At the optPBE-vdW level, Nb4SiGe3Se4 (space group #121) shows an E_form of -0.5 eV/atom. According to PBEsol, CuSn4 (space group #68) (+2% [010] uniaxial strain, lateral dimensions fixed) (remark: without LO-TO splitting) has a highest Γ-point phonon frequency of 151 cm⁻¹. At the r2SCAN level, Y2CuAl3 (space group #8) shows a lattice parameter a of 10.38 Å, a unit cell dimension b of 4.455 Å, a c lattice constant of 7.176 Å, a crystal density of 4.399 g/cm^3, a mean nearest-neighbour distance of 2.724 Å and a β (conventional cell) of 132.8 °. At the PET-MAD-S 1.6 (machine-learned potential) level, In3AlAs4 (space group #160) shows an average volume per atom of 27 A^3/atom. According to r2SCAN, Pb7SnSe8 (space group P4/mmm) has a crystal density of 7.805 g/cm^3, a mean nearest-neighbour distance of 3.068 Å, a lattice parameter a of 6.163 Å, a c lattice constant of 12.33 Å and a mean distance d_avg of the 6 nearest atoms from the Se site of 3.082 Å. According to WC, MgCd5S4TeSe (space group #8) has an E_mix (ref. MgCd5S4Te2 and MgCd5S4Se2, both Cm) of 3.921 meV/atom. At the r2SCAN level, SiGe (space group #146) (at 7.5 GPa) shows an average volume per atom of 18 A^3/atom. According to N12, Ru (+3% [0001] uniaxial strain, lateral dimensions fixed) has an electronic DOS in a window of about ±0.2 eV centered on the Fermi energy of 0.888 states/eV per atom, a mean magnitude of the group velocity on the Fermi surface of 6.076 10⁵ m/s and a uniaxial stress (tension positive) of 17.98 GPa. At the HSE06 level, Sr6SiGeO2 (space group #44) (at 0.5 GPa) shows an average volume per atom of 25 A^3/atom. According to HSE06, Fe4Ni5 (space group #139) (remark: doubtful: it relaxed to a cell whose proportions differ from the given one's by over 8%) has an E_form of -0.2 eV/atom. At the PBEsol level, BaCuSn3 (space group #107) (remark: without LO-TO splitting) shows a highest Γ-point phonon frequency of 179 cm⁻¹. According to rVV10, KGaSSe (space group #12) has a conduction-band effective mass of 0.19 m_0. Experiment gives CaSiN2 (Pbca) a volume of 12.11 Å³/atom (150 K, diffraction). At the r2SCAN level, CaSiN2 (space group #122) shows an average volume per atom of 12 A^3/atom. According to CHGNet 0.3.0 (machine-learned potential), MgIn2SnAs4 (space group #121) (biaxially strained by +1.5% in the (001) plane) has a lowest q = 0 optical phonon frequency ν_opt (minus sign if imaginary) of 36.18 cm⁻¹. At the DD-r2SCANH level, SnHfO3 (space group R3m) (-4.5% biaxial strain in the (0001) plane) shows a calculated lowest direct bandgap of 4.276 eV. At the r2SCAN+rVV10 level, hexagonal VB2 shows an electronic DOS in a window of about ±0.4 eV centered on the Fermi energy of 0.368 states/eV per atom. According to MS1, Al4La (space group #139) has an electronic DOS in a window of about ±0.2 eV centered on the Fermi energy of 0.488 states/eV per atom. At the PBEsol level, CaLaIrGa (space group Amm2) shows an electronic DOS in a window of about ±0.2 eV centered on the Fermi energy of 0.650 states/eV per atom, a mean magnitude of the group velocity on the Fermi surface of 3.440 10⁵ m/s, a VRH shear modulus G of 25.83 GPa, a Hill-averaged Young's modulus of 68.27 GPa, an unscreened plasma energy averaged over polarisation directions of 3.163 eV and a (ρλ)_avg over directions of 20.33 10⁻¹⁶ Ω m². At the PET-OMat-S (machine-learned potential) level, YSc3Cu4Si4 (space group #12) (remark: doubtful: the cell and its end members may not have kept one structure) shows an E_mix (ref. YCuSi and ScCuSi, both P63/mmc) of 8.073 meV/atom. At the r2SCAN level, Hf2Mo (space group #139) (with the lattice vectors of Nb2Mo) shows a mean nearest-neighbour distance of 2.736 Å and a mean distance d_avg of the 14 nearest atoms from the Hf site of 3.014 Å. At the r2SCAN level, GaAl5N6 (space group #156) (-2% strain applied along the [0001] axis) shows a lowest q = 0 optical phonon frequency ν_opt (minus sign if imaginary) of 95.31 cm⁻¹, a Tr(κ_L)/3 at room temperature of 147.1 W/m·K, an in-plane (⊥ c) lattice thermal conductivity at room temperature of 187.4 W/m·K and a κ_l,avg (300 K, no isotope scattering) of 152.3 W/m·K. At the LDA level, Ga2AlBAs4 (space group #111) shows a bulk modulus B_0 of 87 GPa. At the PET-MAD-S 1.6 (machine-learned potential) level, ScGaAl (space group #51) shows an E_form of -0.5 eV/atom. According to r2SCAN, BaPdAlGa (space group #160) has a crystal density of 5.556 g/cm^3, a mean nearest-neighbour distance of 2.760 Å, a lattice parameter a of 4.408 Å, a c lattice constant of 18.14 Å and a mean distance d_avg of the 6 nearest atoms from the Al site of 2.679 Å.